{"formula": "Ta2TiVO8", "sg": "Imm2", "xc": "PW91", "net spin moment [μ_B/atom]": 0.25}
{"formula": "Heusler MnCo2Si", "sg": "Fm-3m", "case": "at 5 GPa", "measured": "MnCo2Si (Fm-3m) at ambient pressure: saturation moment per atom 1.225 μB", "xc": "WC", "net spin moment [μ_B/atom]": 1.25}
{"formula": "SrCr2Al9", "sg": "P6/mmm", "xc": "GGA-PBE", "net spin moment [μ_B/atom]": 0.00}
{"formula": "MnIn2O4", "sg": "Fd-3m", "xc": "GGA-PBEsol", "net spin moment [μ_B/atom]": 0.00}
{"formula": "ReMnPt4Ga2", "sg": "R-3m", "xc": "r²SCAN", "net spin moment [μ_B/atom]": 0.79}
{"formula": "BaFe2HfO6", "sg": "R32", "xc": "r²SCAN", "net spin moment [μ_B/atom]": 1.00}
{"formula": "half-Heusler MnCoSb", "sg": "F-43m", "measured": "saturation moment per atom 1.33 μB (C1b)", "xc": "GGA-PBE", "net spin moment [μ_B/atom]": 1.00}
{"formula": "MnP3O9", "sg": "Cc", "xc": "r²SCAN", "net spin moment [μ_B/atom]": 0.31}